Formula; Space group; System; Functional; Mean atomic volume [A^3/atom]; expt.
CrIP; P-6m2, #187; -; rev-vdW-DF2; 24.1; -
Hf3MoN6WZr; R3, #146; under biaxial strain of -1.2% in the (0001) plane; r2SCAN; 11.2; -
BAlAsSb; R3m; -; PBE; 21.2; -
cubic perovskite RbZnF3; Pm-3m; +1% biaxial strain in the (110) plane; PET-OMAD-S (machine-learned potential); 14.0; unstrained RbZnF3 (P63/mmc): volume 14.50 Å³/atom (diffraction)